DFT results

* Pd3PtGeSi3 (#6): GGA-PBEsol density 9.315 g/cm³, mean distance to the nearest neighbour 2.440 Å, lattice constant a 5.591 Å, lattice constant b 3.527 Å, lattice constant c 6.069 Å, β of the conventional cell 90.17 °
* rutile (titanium dioxide), pressure: 12 GPa: GGA-PBE (remark: without LO-TO splitting) top optical phonon 831 cm-1; vs lab value: TiO2 (P42/mnm) at ambient pressure: highest zone-centre phonon = 828 cm⁻¹ (300 K, polarised Raman)
* tetragonal rutile tin dioxide: GGA-PBE (remark: doubtful) computed band gap 0.79 eV; vs lab value: band gap = 3.5 eV (approximate)
* ferroelectric lithium niobate (#161): GW (G0W0 from PBE) computed band gap 5.02 eV; vs lab value: optical gap = 3.72 eV (single crystal, undoped)